Computed values

## Co (Fm-3m)
AM05 results
DOS within ~0.2 eV of E_F: 1.115 states/eV per atom
⟨v_F⟩: 3.806 10⁵ m/s
spin polarization near the Fermi level: -72.38 %
maximum local spin moment: 1.652 Bohr magnetons
expt.: Co (cubic close-packed (fcc), nanocrystalline, Fm-3m): ordered moment 1.8 μB (film, 21.6 nm, for Co, 300 K, SQUID magnetometry)

## Ba2 O6 Ti1 Zr1 (P4/mmm, No. 123), +1% uniaxial strain along [110]
rigid-ion Morse (force field) results
volume: 13.9 Å^3/atom

## As1 Ga1 In1 P1 (R3m, No. 160), +1.5% uniaxial strain along [0001]
r²SCAN results
strain energy: 2.167 meV per atom
axial stress under uniaxial loading (tensile positive): 1.961 GPa

## Mo1 S4 Sn1 (P-6m2, No. 187), +4.5% uniaxial strain along [0001]
PET-OMat-S+D3(BJ) (machine-learned potential) results
volume: 20.4 Å^3/atom